Al2K3As3 (P2_1/m, #11) | r2SCAN+rVV10 | cell volume per atom: 27.2 Å3/atom [measured: volume = 27.73 Å³/atom (293 K, diffraction)]
Ca6SiO8 (Fm-3m, #225) | r2SCAN | cell volume per atom: 13.5 Å3/atom
Ga3Co8Mn4As (R-3m, #166) | r2SCAN | cell volume per atom: 11.5 Å3/atom
Ta2Mg3O8 (C2/c, #15) | HSE06 | cell volume per atom: 12.3 Å3/atom
MoTa8 (I4/mmm, #139) | r2SCAN | cell volume per atom: 17.7 Å3/atom
Rb2SiSb2 (Ibam, #72) | r2SCANh | cell volume per atom: 39.3 Å3/atom
NdTaO4 (P2/c) | r2SCAN | cell volume per atom: 13.2 Å3/atom [measured: NdTaO4 (C2/c): volume = 13.12 Å³/atom (diffraction)]
GaLuO3 (P6_3cm, #185) | r2SCAN | cell volume per atom: 11.9 Å3/atom
SnSc32Sr15O64 (Fmm2, #42) | r2SCAN | cell volume per atom: 12.6 Å3/atom
PbSi4Te4Se (R3m, #160) | vdW-DF-cx | cell volume per atom: 25.4 Å3/atom
Fe3ErGe2 (P6_3/mmc, #194) | r2SCAN | cell volume per atom: 15.6 Å3/atom
Au2Pd (C2/m, #12) | r2SCAN+rVV10 | cell volume per atom: 16.3 Å3/atom